DFT results

DFT (PBEsol) run on rhombohedral BaPdHgGa in No. 160 (remark: without LO-TO splitting) finished: top optical phonon = 172 cm-1
PET-OMat-S (machine-learned potential) run on tetragonal MgNi2Ga in No. 123, fixed MgPt2Ga cell (remark: without LO-TO splitting) finished: top optical phonon = 257 cm-1
HSE06 hybrid DFT run on tetragonal Rh2ZnSi2 in No. 127 (remark: without LO-TO splitting) finished: top optical phonon = 450 cm-1
r2SCAN meta-GGA run on cubic triiron tetraselenide (Fe3Se4) in No. 227 (remark: not the ground state; doubtful; without LO-TO splitting) finished: top optical phonon = 252 cm-1
r2SCAN meta-GGA run on SrAgIn in Imm2 (remark: without LO-TO splitting) finished: top optical phonon = 136 cm-1
DFT (PBEsol) run on monoclinic CaZrHf2O7 in No. 5, (001) in-plane biaxial strain of +1% (remark: without LO-TO splitting) finished: top optical phonon = 826 cm-1
DFT-LDA run on rhombohedral GeBi2Te4 in No. 166, [1-100] axis strained uniaxially by +1.5% (remark: without LO-TO splitting) finished: top optical phonon = 151 cm-1; vs experiment: unstrained GeBi2Te4 (R-3m): highest zone-centre phonon = 159.8 cm⁻¹ (single crystal, 4 K, Raman scattering)
r2SCAN meta-GGA run on cubic perovskite SrFeO3 in Pm-3m, +1.5% uniaxial strain along [001] (remark: without LO-TO splitting) finished: top optical phonon = 540 cm-1; vs experiment: unstrained SrFeO3 (cubic perovskite, Pm-3m): highest zone-centre phonon = 559 cm⁻¹ (300 K, far-infrared ellipsometry)